{"compound": "ordered In₀.₂₅Ga₀.₇₅N", "space_group": "P4̄m2", "method": "HSE06@PBE", "computed bandgap energy [eV]": 2.03, "expt.": "In0.25Ga0.75N (alloy, P63mc): band gap = 2.55 eV (film, 105 nm, 295 K, optical transmission)"}
{"compound": "SnSi4C5", "space_group": "P3m1", "method": "MS2", "computed bandgap energy [eV]": 0.99}
{"compound": "ordered In₀.₇₅Ga₀.₂₅Te", "space_group": "I422", "system": "-1.5% isotropic strain within the (110) plane", "method": "HSEsol", "computed bandgap energy [eV]": 0.40}
{"compound": "InGa2AlAs4", "space_group": "R3m", "method": "PBE0+D3(BJ)", "computed bandgap energy [eV]": 1.39}